{"formula": "PdCuSn4", "sg": "Fmmm", "case": "substitutional Cd on the Cu site (CdCu), 1-in-4 replacement", "xc": "BLYP", "remark": "doubtful: it includes the strain energy of another functional's geometry", "substitution energy E_sub [eV]": -0.17}
{"formula": "Sc2RhPd", "sg": "Immm", "xc": "DFT-r2SCAN", "mean atomic volume [Å³/atom]": 17.2}
{"formula": "MoRh3Al2", "sg": "P4/mmm", "xc": "DFT-HSE06", "computed energy band gap [eV]": 0.00}
{"formula": "Sr2NiSi3", "sg": "Pmm2", "case": "neutral missing Si atom (VSi) (next to 2 Ni and 1 Si), 24-site supercell, all Δμ = 0 relative to the elemental phases", "xc": "DFT-PBEsol", "formation enthalpy [eV]": 2.38}
{"formula": "Ga4Al2AsSb5(100) surface", "sg": "C2", "case": "6.4 Å thick", "xc": "DFT-HSE06", "E_vac − E_VBM [eV]": 5.18}
{"formula": "YAgSe2(11-20) surface", "sg": "P-3m1", "case": "8.0 Å thick", "xc": "mBEEF", "remark": "doubtful: it includes the strain energy of another functional's geometry", "surface energy per unit area [J/m²]": 0.45}
{"formula": "AgSbSe", "sg": "Pnma", "case": "(010) surface, 10.7 Å film", "xc": "DFT (LDA)", "workfunction [eV]": 4.96}
{"formula": "IrCoGe4(101) surface", "sg": "P4/mmm", "case": "10.0 Å thick", "xc": "BLYP", "workfunction [eV]": 4.28}
{"formula": "YZnGe", "sg": "P63/mmc", "case": "substitutional Ga on the Zn site (GaZn), 1-in-12 replacement", "xc": "DFT-PBEsol", "near-Fermi-level density of states (DOS, window half-width ≈ 0.4 eV) [states/eV per atom]": 0.267}
{"formula": "delafossite ScAgO2", "case": "substitutional S on the O site (SO), 1-in-26 replacement", "xc": "DFT-PBEsol", "computed widest DOS gap near the Fermi level EF [eV]": 2.176, "computed energy of the lowest unoccupied state relative to the highest occupied state [eV]": 2.176, "measured": "undoped ScAgO2 (R-3m): optical gap 3.8 eV (powder, diffuse reflectance)"}
{"formula": "zinc-blende ZnS", "sg": "F-43m", "case": "substitutional Te on the S site (TeS), 1-in-16 replacement", "xc": "SCAN", "remark": "doubtful: it includes the strain energy of another functional's geometry", "substitution energy E_sub [eV]": 1.45}
{"formula": "Mg2C", "sg": "Fm-3m", "xc": "DFT-HSE06", "unit-cell parameter a [Å]": 5.414, "ρ_calc [g cm⁻³]": 2.537, "mean nearest-neighbour (NN) spacing [Å]": 2.344, "mean interatomic distance between magnesium and its 4 nearest neighbouring atoms [Å]": 2.344, "measured": "density 2.503 g/cm³ (cubic)"}